Calculated properties

DFT (r2SCAN) run on Hf2Si4C5 (R-3m), constrained to the Ta2Si4C5 lattice finished: computed electronic band gap = 0.00 eV
DFT (r2SCAN) run on Ti2SnO6 (C2), under biaxial strain of +2% in the (001) plane finished: strain energy = 0.278 meV/atom, mean biaxial stress (tension positive) = 0.472 GPa
DFT (PBEsol) run on Mo7CrN8 (Pmm2), (001)-plane biaxial strain: +2.4%, cell clamped out of plane finished: mean nearest-neighbour distance = 2.141 Å, minimum first-shell coordination distance d_min of Mo = 2.128 Å, longest Mo–X distance (X = first-shell neighbor) = 2.257 Å
DFT-LDA run on CoNi (Imma) finished: average DOS within approximately ±0.4 eV of the Fermi level = 1.269 states/eV per atom, spin polarization P close to the Fermi level = -59.62 %, highest spin magnetic moment among all atomic sites = 1.623 μ_B [experiment: CoNi (alloy, Fm-3m): ordered moment 1.8 μB (for Co, neutron diffuse scattering)]
PBEsol+U run on titanium orthosilicate (TiSiO4) (Cmmm) finished: hole effective mass mh* harmonically averaged over directions = 1.672 m₀
PET-OMat-S (machine-learned potential) run on barium aluminum niobate (Ba2AlNbO6) (P4/mmm) (remark: without LO-TO splitting) finished: highest optical phonon frequency at Γ = 672 cm^-1
PET-MAD-S 1.6 (machine-learned potential) run on SnGe3Si12 (R3m), under biaxial strain of -0.75% in the (0001) plane finished: strain energy = 1.371 meV/atom, mean biaxial stress (tension positive) = -1.381 GPa
TPSS run on KScHf2O6 (Amm2) finished: hole effective mass mh* harmonically averaged over directions = 1.752 m₀
AM05 run on calcium carbide-I finished: computed electronic band gap = 1.15 eV
DFT (PBEsol) run on brookite titanium dioxide, under biaxial strain of +0.5% in the (001) plane finished: hole effective mass mh* harmonically averaged over directions = 1.474 m₀ [experiment: unstrained TiO2 (anatase, I41/amd): hole mass 0.8 m_e]
DFT-LDA run on ZnHgSe2 (P-4m2) (remark: without LO-TO splitting) finished: highest optical phonon frequency at Γ = 215 cm^-1
r2SCAN+rVV10 run on hafnium ditelluride (HfTe2) (P-3m1) finished: lowest q = 0 optical phonon frequency ν_opt (minus sign if imaginary) = 94.10 cm^-1
rev-vdW-DF2 run on B2NP (P-6m2) finished: a = 2.920 Å, c = 7.127 Å, crystal density = 2.102 g/cm3, mean nearest-neighbour distance = 1.686 Å
DFT (PBEsol) run on Ru2PtNi2Si10 (R3m) finished: average DOS within approximately ±0.4 eV of the Fermi level = 0.310 states/eV per atom
MACE-MPA-0 (machine-learned potential) run on AgInPb2 (P-6m2) finished: polycrystalline shear modulus in the Voigt-Reuss-Hill approximation = 5.78 GPa, Young's modulus (Voigt–Reuss–Hill average) = 16.45 GPa, single-crystal elastic constant C11 = 39.65 GPa, single-crystal elastic constant C12 = 35.59 GPa, single-crystal elastic constant C13 = 29.38 GPa, single-crystal elastic constant C33 = 50.52 GPa
DFT (PBE) run on zinc-blende mercury selenide finished: bulk elastic modulus = 43 GPa [experiment: bulk modulus 50 GPa (zincblende)]
DFT (PBEsol) run on ScInN2 (C2/m) finished: cell volume per atom = 11.9 Å^3/atom
DFT (PBEsol) run on Ti2NbVO8 (Immm), -2.4% biaxial strain in the (010) plane, other dimensions held finished: average DOS within approximately ±0.4 eV of the Fermi level = 0.361 states/eV per atom, spin polarization P close to the Fermi level = 66.17 %, highest spin magnetic moment among all atomic sites = 1.105 μ_B, strain energy = 25.64 meV/atom, mean biaxial stress (tension positive) = -16.94 GPa
DFT (r2SCAN) run on K5NaSe3 (P-62m), constrained to the Rb5NaSe3 lattice finished: electron effective mass = 0.31 m₀
MACE-MPA-0 (machine-learned potential) run on Al2InGa3As6 (P31m), under biaxial strain of +0.8% in the (0001) plane (remark: without LO-TO splitting) finished: highest optical phonon frequency at Γ = 331 cm^-1
DFT (r2SCAN) run on SrZn2Sb2 (P-3m1), +3% axial strain in the [11-20] direction finished: a = 4.521 Å, c = 7.679 Å, crystal density = 5.542 g/cm3, mean nearest-neighbour distance = 2.833 Å, minimum first-shell coordination distance d_min of Zn = 2.706 Å, longest Zn–X distance (X = first-shell neighbor) = 2.781 Å [experiment: unstrained SrZn2Sb2 (P-3m1): a = 4.503, c = 7.721 Å (polycrystal)]
DFT (PBE) run on cubic strontium molybdate(IV) finished: cell volume per atom = 12.8 Å^3/atom
PBE+D3(BJ) run on Zr2S3Se (P3m1) finished: hole effective mass mh* harmonically averaged over directions = 0.303 m₀, polycrystalline shear modulus in the Voigt-Reuss-Hill approximation = 27.39 GPa, Young's modulus (Voigt–Reuss–Hill average) = 66.60 GPa, single-crystal elastic constant C11 = 131.2 GPa, single-crystal elastic constant C12 = 26.26 GPa
rev-vdW-DF2 run on molybdenum trioxide (MoO3) (Cmcm), (010)-plane biaxial strain: -2.4%, cell clamped out of plane finished: mean nearest-neighbour distance = 1.787 Å, minimum first-shell coordination distance d_min of Mo = 1.680 Å, longest Mo–X distance (X = first-shell neighbor) = 1.680 Å
DFT-LDA run on Hf3Zr4N7 (C2/m) finished: cell volume per atom = 11.4 Å^3/atom
DFT (PBE) run on WSSe, nanosheet (remark: without LO-TO splitting) finished: highest optical phonon frequency at Γ = 411 cm^-1
HSE06@PBE run on aluminum niobate (AlNbO4) (Cmmm), (010)-plane biaxial strain: +2.4%, cell clamped out of plane finished: computed electronic band gap = 3.42 eV
TASK run on GaAlO3 (R3m) finished: electron effective mass = 0.35 m₀
HSEsol run on Sn4S5Se3, sheet, +1% uniaxial strain in its plane, at right angles to a shortest lattice vector finished: computed electronic band gap = 1.72 eV
SCAN run on BiPd (P21/c) (remark: doubtful: it includes the strain energy of another functional's geometry) finished: E_form = -0.22 eV atom⁻¹
PET-OMat-S (machine-learned potential) run on TaCrN2 (P-6m2) (remark: not the ground state) finished: single-crystal elastic constant C44 = 133.9 GPa, isotropic Poisson ratio (VRH) = 0.233, longitudinal sound velocity vl (polycrystalline) = 6.667 km/s, speed of sound (shear waves, polycrystal) = 3.932 km/s, θD^el = 607.9 K
r2SCAN+D3(BJ) run on Zn2SSe (P3m1), at 2 GPa (remark: without LO-TO splitting) finished: highest optical phonon frequency at Γ = 350 cm^-1